{"formula": "TiAlB4", "sg": "No. 191", "case": "m/n superlattice, m = 1, n = 1", "xc": "PBEsol+DMFT", "theoretical bandgap [eV]": 0.00}
{"formula": "BaPt2Cu2Au", "sg": "No. 66", "xc": "DFT-PBEsol", "theoretical bandgap [eV]": 0.00}
{"formula": "CuInSeS", "sg": "P-4", "case": "2 + 2 superlattice", "xc": "r²SCAN0", "theoretical bandgap [eV]": 1.77, "observed": "CuInSeS (alloy, I-42d): band gap = 1.2 eV"}
{"formula": "Ni8N", "sg": "No. 225", "xc": "PBEsol+DMFT", "theoretical bandgap [eV]": 0.00}
{"formula": "NiPtAuZn", "sg": "No. 123", "case": "m/n superlattice, m = 2, n = 2", "xc": "WC", "theoretical bandgap [eV]": 0.00}
{"formula": "CeSnO4", "sg": "R-3m", "case": "1 + 1 superlattice", "xc": "DFT-HSE06", "theoretical bandgap [eV]": 3.30}
{"formula": "ScInTeSe", "sg": "No. 6", "case": "m/n superlattice, m = 1, n = 1", "xc": "DFT-PBEsol", "theoretical bandgap [eV]": 0.00}
{"formula": "WCo4Pt", "sg": "No. 216", "xc": "MVS", "theoretical bandgap [eV]": 0.00}